Q: What does HSE06 give for GaIrTiMg [#216]?
A: The mean atomic volume is 15 Å³ per atom.

Q: What does B1WC give for ordered CdS0.25Te0.75 [#38]?
A: The mean atomic volume is 31 Å³ per atom.

Q: What does PET-OMat-S (machine-learned potential) give for Ga3BP3Bi [Amm2]?
A: The mean atomic volume is 21 Å³ per atom.

Task: estimate the PBEsol result for cubic Heusler GaNi2Mn.
Answer: mean atomic volume 12 Å³ per atom

Q: What does r²SCAN+rVV10 give for TiNb2Ni2Ru [I4/mmm]?
A: The mean atomic volume is 14 Å³ per atom.

Q: What does MACE-MPA-0 (machine-learned potential) give for PdYAs [#186]?
A: The mean atomic volume is 20 Å³ per atom.

Q: What does r²SCAN+D3(BJ)-ATM give for La2SbSe [#166]?
A: The mean atomic volume is 31 Å³ per atom.

Q: What does rMS-RPBEl give for TiAgNaRb2Se4 [#21] (external pressure of 4 GPa)?
A: The mean atomic volume is 28 Å³ per atom.

Task: estimate the PBEsol result for Mg2CdSeTe2 [#21].
Answer: mean atomic volume 28 Å³ per atom

Task: estimate the LDA result for MgMoSe4 [C2/c] (+3% biaxial strain in the (010) plane).
Answer: mean atomic volume 24 Å³ per atom

Task: estimate the TM result for Pb2K2Se3 [#12].
Answer: mean atomic volume 36 Å³ per atom

Task: estimate the HSE06 result for ScNi2 [Fd-3m].
Answer: mean atomic volume 13 Å³ per atom
In the lab, it shows a volume of 13.84 Å³/atom (diffraction).

Q: What does PBEsol give for V3N [#182]?
A: The mean atomic volume is 11 Å³ per atom.

Q: What does Stillinger-Weber (force field) give for Hg3S2Se [#44]?
A: The mean atomic volume is 26 Å³ per atom.

Task: estimate the MACE-MPA-0 (machine-learned potential) result for TaW4N5 [#187].
Answer: mean atomic volume 10 Å³ per atom

Q: What does HSE06 give for La2Ir [Pnnm] (remark: doubtful)?
A: The mean atomic volume is 34 Å³ per atom.

Q: What does PBEsol give for ordered In0.5Al2.5N2As [#146]?
A: The mean atomic volume is 16 Å³ per atom.

Q: What does rSCAN give for PdHfTe4 [#164]?
A: The mean atomic volume is 30 Å³ per atom.

Q: What does optB86b-vdW give for Hf2NbN2 [R-3m]?
A: The mean atomic volume is 13 Å³ per atom.

Q: What does SCAN give for In2Ni [#225]?
A: The mean atomic volume is 19 Å³ per atom.

Task: estimate the OFR2 result for Al2CS [#122].
Answer: mean atomic volume 15 Å³ per atom

Q: What does r²SCAN give for Zr2N [#141]?
A: The mean atomic volume is 16 Å³ per atom.

Q: What does PBEsol give for Zn3Pd2Sc [#99]?
A: The mean atomic volume is 15 Å³ per atom.

Q: What does PET-OMAD-S (machine-learned potential) give for Mo5Nb3 [#229]?
A: The mean atomic volume is 16 Å³ per atom.

Task: estimate the PBEsol result for Ga2CO [P-4m2].
Answer: mean atomic volume 12 Å³ per atom

Q: What does HSE06 give for FeMnNb4Ta4 [#65] (+0.8% uniaxial strain parallel to [010])?
A: The mean atomic volume is 16 Å³ per atom.

Q: What does PBEsol give for Zn2Pd [#164]?
A: The mean atomic volume is 14 Å³ per atom.

Task: estimate the PBEsol+D3(BJ) result for AlZnAsS [#160] ((0001) biaxial strain, ε = -2.4%).
Answer: mean atomic volume 20 Å³ per atom

Q: What does r²SCAN+D4 give for Ca3BBiO3 [P63/mmc]?
A: The mean atomic volume is 18 Å³ per atom.

Task: estimate the HISS result for ZnMoZrHf [#99].
Answer: mean atomic volume 19 Å³ per atom

Q: What does vdW-DF3-opt2 give for ordered Cs0.5Na0.5MgSb [#164]?
A: The mean atomic volume is 32 Å³ per atom.

Q: What does PET-OMAD-S (machine-learned potential) give for AgGeSiP3 [#8]?
A: The mean atomic volume is 20 Å³ per atom.